N2 Ta1 V1 in P$\bar{6}$, hexagonal, +0.75% uniaxial strain parallel to [1$\bar{1}$00]; LAK (remark: doubtful); density of states within about 0.4 eV of the Fermi energy 0.245 states/eV per atom
Ru; DFT (PBEsol); incompressibility 346 GPa; vs expt.: bulk modulus = 320.8 GPa (300 K)
ordered CaZr$_{0.5}$Hf$_{0.5}$O$_3$ in I4/m, tetragonal; r2SCAN meta-GGA; E$_{form}$ -3.56 eV atom⁻¹
ordered Mg$_{0.5}$Zn$_{0.5}$Se in P3m1, trigonal, (0001) biaxial strain, ε = +1.6%; HSE06 hybrid DFT; calculated min. direct gap 2.471 eV
Mo1 S2 Se2 Ti1 in P3m1, trigonal, (0001) biaxial strain, ε = +1.5%; rVV10; lattice parameter along the a axis 3.413 Å; cell length c 12.48 Å; density 4.826 g/cc; average nearest-neighbor distance 2.503 Å; min. S–1NN distance 2.432 Å; maximum first-shell bond length around sulfur 2.472 Å
In2GaPAs2 in Cm, +0.5% uniaxial strain along [001]; DFT (PBEsol); maximum first-shell bond length around arsenic 2.655 Å; average lateral strain -0.134 %
Ge1 In1 O7 Si1 Y1 in P1, triclinic, (001) biaxial strain, ε = +2%; DFT (PBE); calculated band gap E$_g$ 2.95 eV
CuAu-ordered InGaSb2 in P-4m2, +5.4% shear strain between [100] and [001]; MACE-MPA-0 (machine-learned potential); lowest optical phonon frequency at Γ (imaginary shown as negative) 48.44 1/cm
ordered Ta$_{0.8}$Nb$_{0.2}$N in Amm2, orthorhombic, (001) biaxial strain, ε = -1%; DFT (PBEsol); maximum first-shell bond length around niobium 2.230 Å; out-of-plane strain normal to (001) 0.579 %
ordered W$_{0.25}$Mo$_{0.75}$S$_2$ in Pmm2, orthorhombic; HSE06 hybrid DFT; calculated band gap E$_g$ 1.47 eV
Ti1 W4 in Fmmm, orthorhombic, +1.6% biaxial strain in (001), no Poisson relaxation; DFT (PBEsol); average nearest-neighbor distance 2.735 Å; min. W–1NN distance 2.729 Å; maximum first-shell bond length around tungsten 2.780 Å
O1 Pb1, isolated sheet, in-plane ε$_{xx}$ = ε$_{yy}$ = +0.5%; HSE06@PBE; calculated min. direct gap 3.627 eV
Cu2 O4 Sn1 Zn1 in P4mm, tetragonal, 1 GPa; r2SCAN+D3(BJ); relative volume change -2.902 %
HfZr4N5 in R-3m, +2% biaxial strain in the (0001) plane; PET-OMat-S (machine-learned potential); ΔE vs. the undeformed cell 11.43 meV per atom; average in-plane stress (tensile positive) 7.590 GPa
Ge2 Ni2 Pt4 Si1 in Amm2, orthorhombic, (001) biaxial strain, ε = -3%; DFT (PBEsol); cell volume per atom 13.6 A^3/atom
PbZrO2Se in P4/mmm, on the lattice of BaZrO2Se; MACE-MPA-0 (machine-learned potential); G$_H$ 40.12 GPa; isotropic Young's modulus in the Voigt–Reuss–Hill (VRH) scheme 104.9 GPa; elastic constant C$_{11}$ 176.5 GPa; elastic constant C$_{12}$ 77.20 GPa; elastic constant C$_{13}$ 36.77 GPa; elastic constant C$_{33}$ 165.8 GPa
ordered HgSe$_{0.5}$S$_{0.5}$ in P$\bar{4}$m2, tetragonal, (100) biaxial strain, ε = -3.6%; revPBE+D3(BJ) (remark: without LO-TO splitting); top zone-centre optical mode 255 1/cm
high-temperature tetragonal NbPO$_5$, P4/n symmetry prior to optimization; DFT (PBEsol); E − E(Pnma) 19.10 meV per atom
B20 FeSi, ε = +2.4% along [001], all other strain components zero; HSE06 hybrid DFT (remark: doubtful: the step to a band edge, which was taken from another method's bands, may not hold here); calculated min. direct gap 1.429 eV; vs expt.: unstrained FeSi (cubic FeSi (B20), P213): smallest direct gap = 0.07 eV (single crystal, 7 K, spectroscopic ellipsometry)
YCu2InO4 in P-3m1; MACE-MPA-0 (machine-learned potential); G$_H$ 34.04 GPa; isotropic Young's modulus in the Voigt–Reuss–Hill (VRH) scheme 92.78 GPa; elastic constant C$_{11}$ 155.3 GPa; elastic constant C$_{12}$ 66.74 GPa; elastic constant C$_{13}$ 87.53 GPa; elastic constant C$_{33}$ 261.8 GPa
4H-SiC in P6$_3$mc, hexagonal, (0001) biaxial strain, ε = +1%; Tersoff (force field); ΔE vs. the undeformed cell 3.753 meV per atom; average in-plane stress (tensile positive) 5.848 GPa
ordered Ge$_{2.5}$Si$_{0.5}$N$_4$ in Pm, monoclinic; DFT (PBE); min. Ge–1NN distance 1.845 Å; maximum first-shell bond length around germanium 1.896 Å
SnHfSiO6 in P2, +2% uniaxial strain along [010]; HSE06@PBE; calculated band gap E$_g$ 5.22 eV
ordered Ga$_{0.5}$Al$_{0.5}$Sb$_{0.25}$As$_{0.75}$ in Cm, monoclinic, (010) biaxial strain, ε = +0.75%; MACE-MPA-0 (machine-learned potential); ΔE vs. the undeformed cell 1.062 meV per atom; average in-plane stress (tensile positive) 0.906 GPa